1. GaAlB2AsP3 in Pm: PBEsol (remark: doubtful) direction-averaged optical dielectric constant 10.65, isotropically averaged refractive index n(λ → ∞) 3.263
2. SnGe₃O₄ in P1, +1.5% isotropic strain within the (001) plane: HSE06 computed E_g 2.36 eV
3. HfPdIn in P6₃/mmc: MACE-MPA-0 (machine-learned potential) Voigt–Reuss–Hill shear modulus 46.10 GPa, VRH-averaged elastic modulus E 123.7 GPa, elastic stiffness c11 224.4 GPa, elastic stiffness c12 131.5 GPa, elastic stiffness c13 77.47 GPa, elastic stiffness c33 176.8 GPa
4. Ti₂Mn₂Ru in R-3m: LDA magnetization M 0.79 μB/atom
5. BaRuNiAs2 in I-4m2: r²SCAN+rVV10 mean atomic volume 20.3 Å3/atom
6. Al₃PSb₂ in P3m1: PET-OMAD-S (machine-learned potential) formation energy from the elements -0.20 eV atom⁻¹
7. HfPtSSe₃ in P3m1, +1.5% isotropic strain within the (0001) plane: r²SCAN+D3(BJ) lowest zone-center optical phonon frequency (negative if imaginary) 23.12 cm^-1
8. ZnSeF in C2, +0.8% isotropic strain within the (001) plane: r2SCAN lowest zone-center optical phonon frequency (negative if imaginary) 65.28 cm^-1
9. VSe2 in R3m, at 4 GPa: LDA (remark: without LO-TO splitting) highest Γ-point phonon frequency 354 cm^-1
10. Ta₂NiAl₃ in R-3m: WC DOS within ~0.2 eV of E_F 0.522 states/eV per atom
11. AgAlSiSe₄ in I-4, -1% [001] uniaxial strain: PBEsol (remark: without LO-TO splitting) highest Γ-point phonon frequency 413 cm^-1
12. HfNiBi in F-43m, +1.5% biaxial strain in the (110) plane: SCAN DOS within ~0.2 eV of E_F 0.582 states/eV per atom, average Fermi velocity 4.881 10⁵ m/s
13. Ti2Pt2GeSi in R3m: evGW@r²SCAN computed E_g 1.51 eV
14. ScGaF₆ in R-3: LDA formation energy from the elements -3.50 eV atom⁻¹
15. Na₂MoBr₆ in R-3, -4.5% [11-20] uniaxial strain: rVV10 lowest zone-center optical phonon frequency (negative if imaginary) 31.56 cm^-1
16. Sc₄Al₃N₇ in R3m: PET-OMat-S (machine-learned potential) mean atomic volume 10.2 Å3/atom
17. La3As2S in P-3m1: mBEEF computed E_g 0.00 eV
18. strontium gallate (SrGa₂O₄) in Fd-3m: r2SCAN density ρ 5.501 g/cm³, ⟨d_NN⟩ 2.076 Å, cell parameter a 8.891 Å, mean Ga-site bond distance (CN = 6) 2.045 Å
19. Ti₂GaAl₃ in Cmmm: MS-B86bl (remark: doubtful: it includes the strain energy of another functional's geometry) formation energy from the elements -0.45 eV atom⁻¹
20. Cs2HgFBr3 in Immm: LDA m_h* (harmonic average over directions) 0.640 m_0
21. Pb4SnS4Se in R-3m, -2% biaxial strain in the (0001) plane: r2SCAN lowest zone-center optical phonon frequency (negative if imaginary) -27.02 cm^-1
22. KNaIn2Br4 in P2/m: PBEsol+SOC computed E_g 2.30 eV
23. Cu₂HgSnSe₂Te₂ in Fmm2, +1% [010] uniaxial strain: PBEsol computed E_g 0.00 eV
24. C40 chromium disilicide, -1.5% isotropic strain within the (0001) plane: r2SCAN mean atomic volume 11.3 Å3/atom [expt.: unstrained CrSi2 (P6422): volume 12.02 Å³/atom (diffraction)]
25. LuO₂ in P-1: PBEsol DOS within ~0.2 eV of E_F 0.455 states/eV per atom
26. Mg₄Pt₃AuGa₂ in C2, +2% isotropic strain within the (001) plane: HSE06 DOS within ~0.2 eV of E_F 0.258 states/eV per atom, strain energy 6.979 meV/atom, avg. in-plane stress (+ = tension) 3.211 GPa
27. L12 ZrRh3 in Pm-3m, +2.4% biaxial strain in the (111) plane: r2SCAN cell parameter a 3.974 Å, density ρ 10.59 g/cm³, ⟨d_NN⟩ 2.775 Å, shortest center-to-vertex distance in the Zr coordination polyhedron 2.775 Å, maximum first-shell Zr–neighbour separation r_max 2.845 Å, strain perpendicular to the (111) plane -1.407 % [expt.: unstrained ZrRh3 (Pm-3m): a = 3.92 Å (diffraction)]
28. RhCu8 in I4/mmm: HSE06 mean atomic volume 12.2 Å3/atom
29. CaAuAl in P-62m, in the CaCuAl lattice: r2SCAN computed E_g 0.00 eV
30. GeSi₂ in I4₁/amd, under 1.5 GPa pressure: r2SCAN ΔV/V -1.613 %
31. Zn₆Se₅Te in P3m1: PBEsol computed smallest valence-to-conduction band gap at the same k-point 0.431 eV
32. SbSeCl in C2/m: r²SCAN+D3(BJ) mean atomic volume 27.5 Å3/atom